DFT results

Pb3Nb2SnO9 (space group P-3m1) / r2SCAN+rVV10 / ΔHf: -2.0 eV atom⁻¹
URhIn (space group P6̄2m, no. 189), +1.5% biaxial strain in the (0001) plane / MACE-MPA-0 (machine-learned potential) / cell volume per atom: 21 Å³ per atom
TaSn₂Pt₂S₁₀ (space group C2/m, no. 12) / r2SCAN+D3(BJ) / crystal density: 5.995 g/cm³ / average nearest-neighbour interatomic distance: 2.441 angstrom / lattice parameter along the a axis: 30.63 angstrom / unit cell dimension b: 3.587 angstrom / unit-cell edge length c: 5.694 angstrom / conventional unit-cell parameter β: 90.29 degrees
Sr3MgO4 (space group Pm-3m) / DFT (PBEsol) / Poisson's ratio (Voigt–Reuss–Hill average): 0.235 / vL (polycrystal): 6.340 km/s / transverse acoustic velocity vT in polycrystalline form: 3.731 km/s / Debye temperature from elastic constants: 493.7 K
CaAt₂ (space group P3̄m1, no. 164), +3% biaxial strain in the (0001) plane, other dimensions held / LDA (VWN) / calculated band gap: 2.6 eV
TiMn₂Al (space group P4/mmm, no. 123) / WC / magnetic moment: 0.7 μB per atom
Ni₃In₂Sn₃ (space group R3̄m, no. 166) / r2SCAN+rVV10 / cell volume per atom: 19 Å³ per atom
TaSn2 (space group P6222) / PET-OMAD-S (machine-learned potential) / Debye temperature from elastic constants: 302.8 K
rocksalt TaC (space group Fm3̄m, no. 225), -3.6% biaxial strain in the (111) plane / rev-vdW-DF2 / electronic DOS in a window of about ±0.2 eV centered on the Fermi energy: 0.290 states/eV per atom / avg. Fermi velocity vF: 10.05 10⁵ m/s / elastic strain energy: 63.30 meV/atom / average in-plane stress (σxx + σyy)/2 (tensile > 0): -26.71 GPa
CaCu₄In (space group F4̄3m, no. 216), at 6 GPa / hybrid DFT (HSE06) / calculated band gap: 0.0 eV
Pb5Se4Te (space group P3m1) / DFT (r2SCAN) / effective mass of electrons: 0.24 m_e
Rh2CoSb (space group I4/mmm) / DFT (r2SCAN) / electronic DOS in a window of about ±0.2 eV centered on the Fermi energy: 0.308 states/eV per atom / avg. Fermi velocity vF: 6.403 10⁵ m/s / spin polarization near EF: 5.18 % / highest spin moment of any atom: 1.972 Bohr magnetons / orbital magnetic moment of the most magnetic element: 0.077 Bohr magnetons; vs lab value: ordered moment = 1.95 μB (single crystal, for Co, 25 K, XMCD sum rules)
CsUZrTe5 (space group Pmma), +0.75% shear strain between [001] and [010] / DFT (r2SCAN) / electronic DOS in a window of about ±0.4 eV centered on the Fermi energy: 0.527 states/eV per atom / spin polarization near EF: 49.58 % / highest spin moment of any atom: 2.281 Bohr magnetons / elastic strain energy: 0.044 meV/atom / shear stress σs: 0.051 GPa
TiTa2SnC4 (space group R3m) / DFT (PBEsol) / cell volume per atom: 11 Å³ per atom
post-aragonite CaCO₃, at 4 GPa / DFT (r2SCAN) / distance from carbon to the furthest atom in its first coordination sphere: 1.299 angstrom / dilatation ΔV/V: -4.800 %
Nb2RuIrO8 (space group Imm2), +0.5% biaxial strain in the (001) plane / r2SCAN+SOC / highest spin moment of any atom: 0.714 Bohr magnetons / maximum absolute m_orb over all atomic sites: 0.045 Bohr magnetons
Au2CuIn (space group P4/mmm), on the lattice of Ni2CuIn / DFT (r2SCAN) / average nearest-neighbour interatomic distance: 2.605 angstrom / mean distance between the gold site and the 12 closest atoms: 2.639 angstrom
beta-Cu₂As₂O₇, -0.8% uniaxial strain along [001] / DFT (PBEsol) / cell volume per atom: 12 Å³ per atom; vs lab value: unstrained Cu2As2O7 (C2/c): volume = 12.40 Å³/atom (293 K, diffraction)
LaFeIrGa₂ (space group I4̄m2, no. 119) / DFT (r2SCAN) / ΔHf: -0.6 eV atom⁻¹
In3Al2N2As3 (space group R3m) / MACE-MPA-0 (machine-learned potential) / G_VRH: 27.54 GPa / polycrystalline Young's modulus (Hill): 73.70 GPa / C11: 117.9 GPa / C12: 54.60 GPa / C13: 50.43 GPa / C33: 135.9 GPa
CdClI (space group C2/m, no. 12) / optB88-vdW (remark: doubtful) / harmonic average of the effective mass of holes over crystal directions: 0.777 m_e
Ti₂CoAl₅ (space group C2/m, no. 12) / hybrid DFT (HSE06) / bulk modulus: 123 GPa
Au₆Mn₅ (space group Immm, no. 71) / DFT (r2SCAN) (remark: not the ground state) / crystal density: 12.77 g/cm³ / average nearest-neighbour interatomic distance: 2.706 angstrom / lattice parameter along the a axis: 4.494 angstrom / unit cell dimension b: 6.296 angstrom / unit-cell edge length c: 13.39 angstrom / Mn-site bond distance averaged over the first neighbor shell: 2.869 angstrom
Re₃Pt (space group Pm3̄m, no. 221) / DFT (r2SCAN) / ΔHf: -0.1 eV atom⁻¹